Calculated properties

## Ba2LaNbO6 (C2/m)
HSE06 results
calculated width of the largest electronic gap close to E$_F$: 4.613 eV
calculated ε(lowest unoccupied) − ε(highest occupied): 4.613 eV

## CaMoO4 (I41/amd), V substituting for Mo, 1 in 6
r2SCAN0 results
calculated width of the largest electronic gap close to E$_F$: 3.888 eV
calculated ε(lowest unoccupied) − ε(highest occupied): 1.970 eV
total magnetization of the cell: 1 Bohr magnetons
largest single-site spin moment (m$_{max}$): 0.295 Bohr magnetons
experiment: undoped CaMoO4 (tetragonal scheelite, I41/a): band gap = 3.79 eV (powder, UV-vis diffuse reflectance)

## tetragonal BPSe$_4$ (I$\bar{4}$)
DD-RSH-CAM results
calculated width of the largest electronic gap close to E$_F$: 2.141 eV
calculated ε(lowest unoccupied) − ε(highest occupied): 2.141 eV

## cubic Bi$_4$Ge$_3$O$_{12}$ (I$\bar{4}$3d), substitutional silicon on the germanium site (Si$_{Ge}$), 1 in 6
HSE06 results
calculated width of the largest electronic gap close to E$_F$: 4.993 eV
calculated ε(lowest unoccupied) − ε(highest occupied): 4.993 eV
experiment: undoped Bi4Ge3O12 (eulytite, I-43d): band gap = 4.1 eV (298 K, approximate)

## rhombohedral BiInSe$_2$ (R3m), neutral missing selenium atom (v$_{Se}$) (site 1 of 2), 28-atom cell
HSE06 results
calculated width of the largest electronic gap close to E$_F$: 0.323 eV
calculated ε(lowest unoccupied) − ε(highest occupied): 0.323 eV

## wolframite-type O$_4$ScTa, substitutional silicon on the oxygen site (Si$_{O}$) (next to 2 Sc and 1 Ta), 1 in 16
HISS results
calculated width of the largest electronic gap close to E$_F$: 2.418 eV
calculated ε(lowest unoccupied) − ε(highest occupied): 1.411 eV

## tetragonal GeO$_4$Si (I$\bar{4}$)
GW (G0W0@r2SCAN) results
calculated width of the largest electronic gap close to E$_F$: 8.179 eV
calculated ε(lowest unoccupied) − ε(highest occupied): 8.179 eV

## rhombohedral C$_8$Si$_5$Ti$_3$ (R3m), substitutional germanium on the silicon site (Ge$_{Si}$) (site 1 of 5), 20% Ge
HSE06 results
calculated width of the largest electronic gap close to E$_F$: 1.533 eV
calculated ε(lowest unoccupied) − ε(highest occupied): 1.533 eV

## HBiSe2O6 (Cmc21), neutral O vacancy (site 3 of 4), 60-atom cell
HSE06+D3(BJ) results
calculated width of the largest electronic gap close to E$_F$: 3.331 eV
calculated ε(lowest unoccupied) − ε(highest occupied): 3.331 eV

## X1-Gd$_2$O$_5$Si, substitutional samarium on the gadolinium site (Sm$_{Gd}$) (9-fold site), 1 in 8
PBEsol results
calculated width of the largest electronic gap close to E$_F$: 2.014 eV
calculated ε(lowest unoccupied) − ε(highest occupied): 0.119 eV
experiment: undoped Gd2O5Si (monoclinic, P21/c): band gap = 5.95 eV (single crystal)

## cubic SrTiO3 (Pm-3m)
TASK results
calculated width of the largest electronic gap close to E$_F$: 2.685 eV
calculated ε(lowest unoccupied) − ε(highest occupied): 2.685 eV
experiment: band gap = 3.25 eV (cubic perovskite)

## cubic In$_2$O$_7$Si$_2$ (Fd$\bar{3}$m), substitutional molybdenum on the silicon site (Mo$_{Si}$), 1 in 8
DD-r2SCANH results
calculated width of the largest electronic gap close to E$_F$: 2.874 eV
calculated ε(lowest unoccupied) − ε(highest occupied): 2.874 eV
total magnetization of the cell: 2 Bohr magnetons
largest single-site spin moment (m$_{max}$): 1.698 Bohr magnetons

## triclinic CaS$_4$Sb$_2$ (P1)
HSE06 results
calculated width of the largest electronic gap close to E$_F$: 1.831 eV
calculated ε(lowest unoccupied) − ε(highest occupied): 1.831 eV

## monoclinic Al$_3$Ga$_2$P$_5$ (Cm)
HSE06 results
calculated width of the largest electronic gap close to E$_F$: 2.186 eV
calculated ε(lowest unoccupied) − ε(highest occupied): 2.186 eV

## trigonal Ba$_5$Nb$_4$O$_{15}$ (P$\bar{3}$m1), substitutional antimony on the niobium site (Sb$_{Nb}$) (3-fold site), 1 in 4
HSE06 results
calculated width of the largest electronic gap close to E$_F$: 3.840 eV
calculated ε(lowest unoccupied) − ε(highest occupied): 3.840 eV
experiment: undoped Ba5Nb4O15 (layered perovskite, P-3m1): band gap = 3.85 eV

## cubic C$_3$Sc$_4$ (I$\bar{4}$3d), substitutional cadmium on the scandium site (Cd$_{Sc}$), 1 in 16
mTASK results
calculated width of the largest electronic gap close to E$_F$: 0.986 eV
calculated ε(lowest unoccupied) − ε(highest occupied): 0.000 eV

## cubic antiperovskite Ca$_3$GeO, substitutional niobium on the calcium site (Nb$_{Ca}$), 1 in 21
r2SCAN50 results
calculated width of the largest electronic gap close to E$_F$: 2.193 eV
calculated ε(lowest unoccupied) − ε(highest occupied): 2.193 eV
total magnetization of the cell: 3 Bohr magnetons
largest single-site spin moment (m$_{max}$): 1.824 Bohr magnetons
experiment: undoped Ca3GeO (Imma): band gap = 0.8 eV (powder, diffuse reflectance)

## monoclinic ClMoO$_4$Sm (C2/m)
mTASK results
calculated width of the largest electronic gap close to E$_F$: 2.613 eV
calculated ε(lowest unoccupied) − ε(highest occupied): 0.871 eV

## tetragonal GaN$_7$Sc$_6$ (I4/mmm), substitutional phosphorus on the nitrogen site (P$_{N}$) (site 3 of 4), 14.3% P
HISS+SOC results
remark: doubtful: the k-points may have missed a band edge, or a crossing of bands
calculated width of the largest electronic gap close to E$_F$: 0.361 eV
calculated ε(lowest unoccupied) − ε(highest occupied): 0.361 eV

## orthorhombic MoSSe (Pnnm)
HSE06+D3(BJ) results
calculated width of the largest electronic gap close to E$_F$: 1.394 eV
calculated ε(lowest unoccupied) − ε(highest occupied): 1.394 eV
experiment: MoSSe (P3m1): optical gap = 1.68 eV (film, 1 layer, photoluminescence)

## trigonal Ge$_4$Si$_7$Sn (P3m1), substitutional lead on the silicon site (Pb$_{Si}$) (site 1 of 7), 1 in 28
B1WC results
calculated width of the largest electronic gap close to E$_F$: 0.575 eV
calculated ε(lowest unoccupied) − ε(highest occupied): 0.575 eV

## monoclinic As$_2$Ga$_7$P$_2$Sb$_3$ (Cm)
HISS results
calculated width of the largest electronic gap close to E$_F$: 0.434 eV
calculated ε(lowest unoccupied) − ε(highest occupied): 0.434 eV

## Hf$_3$S$_3$Se$_5$Ti, substitutional nitrogen on the selenium site (N$_{Se}$) (site 1 of 5) in a sheet, 1 in 15
HSE06 results
calculated width of the largest electronic gap close to E$_F$: 1.162 eV
calculated ε(lowest unoccupied) − ε(highest occupied): 0.000 eV

## tetragonal PdS
HSE06 results
calculated width of the largest electronic gap close to E$_F$: 0.860 eV
calculated ε(lowest unoccupied) − ε(highest occupied): 0.860 eV
experiment: optical gap = 1.6 eV (at an unstated temperature)